Computed values

C4H6O2Se2 (No. 2) | HSE06+D3 | density 2.448 g/cm³ | mean distance to the nearest neighbour 1.224 Å | lattice constant a 5.624 Å | lattice constant b 5.903 Å | lattice constant c 10.64 Å | mean distance from the Se site to its first shell of neighbours 1.962 Å
delta-GaSe, +2.4% uniaxial strain along [1-100] | r2SCAN+D3(BJ) | theoretical band gap 1.20 eV; vs observed: GaSe (P63mc): band gap = 3.5 eV (film, 1 layer, 77 K, scanning tunnelling spectroscopy)
NiVSb2 (P63/mmc) | MACE-MPA-0 (machine-learned potential) | bulk modulus 89 GPa
Sc5Sb4O (No. 71) | MACE-MPA-0 (machine-learned potential) | lowest optical phonon at the zone centre (negative if imaginary) -211.4 cm⁻¹
OsNaCsO4 (No. 82), +2% uniaxial strain along [001] | HSE06 | electron effective mass 4.57 electron masses
NbTi3Si2 (No. 42) | PBEsol | volume 15.3 Å³ per atom
1T-NbSe2, +3% shear strain between [0001] and [11-20] | TM | density of states within about 0.2 eV of the Fermi level 0.606 states/eV per atom | mean Fermi velocity 4.540 10⁵ m/s
V6CSb (No. 148) | r2SCAN | density 6.866 g/cm³ | mean distance to the nearest neighbour 2.096 Å | lattice constant a 7.345 Å | lattice constant c 6.824 Å | mean distance from the V site to its first shell of neighbours 2.001 Å